| Crystal | Symmetry | Case | experimental value | Theory | Remark | Result |
|---|---|---|---|---|---|---|
| Ru2PdNiSi4 | Pm | - | - | PBEsol | - | DOS near EF (about ±0.2 eV) 0.329 states/eV per atom |
| La2Y2N3F3 | Pm | +0.8% uniaxial strain along [001] | - | PBE | - | effective mass of electrons 0.59 m₀ |
| AsSbSe3 | R3m | - | - | PET-OMAD-S+D3(BJ) (machine-learned potential) | - | bulk modulus B 53 GPa |
| TiTaNb2Co4 | Amm2 | on the lattice of TiTaNb2Ru4 | - | PBEsol | - | DOS near EF (about ±0.2 eV) 1.224 states/eV per atom; spin polarization near the Fermi level -11.55 %; largest local magnetic moment (spin contribution) 0.576 Bohr magnetons |
| In4PAs2Sb | Pm | - | - | PBEsol | without LO-TO splitting | highest phonon wavenumber at q = 0 (without LO–TO splitting) 293 1/cm |
| PtAg6CuAl8 | Pmmm | on the lattice of PtNi6CuAl8 | - | WC | - | calculated bandgap energy 0.00 eV |
| ceria (CeO2) | Fm-3m | - | electronic permittivity 5.31 (single crystal, transmissivity and reflectivity), refractive index 2.33 | PBEsol | - | minimum optical phonon frequency ω_min at the Γ point (imaginary modes negative) 279.8 1/cm; ⟨ε∞⟩ 7.818; directionally averaged long-wavelength refractive index 2.796; linear birefringence (e-ray index minus o-ray index) 0.000 |
| ZnSiN2 (zinc silicon nitride) | P3m1 | -0.75% biaxial strain in the (0001) plane | - | PET-OMat-S (machine-learned potential) | - | atomic volume 10.6 Å3/atom |